Simulation summary

Q: What does r2SCAN+U give for MgCrMoO$_4$ in Imma, orthorhombic?
A: The volume is 11.2 Å³/atom.

When LaOs2 (Fd-3m) is measured, the volume is 19.29 Å³/atom (diffraction).
Task: estimate the DFT (r2SCAN) result for C15 LaOs$_2$.
Answer: volume 19.2 Å³/atom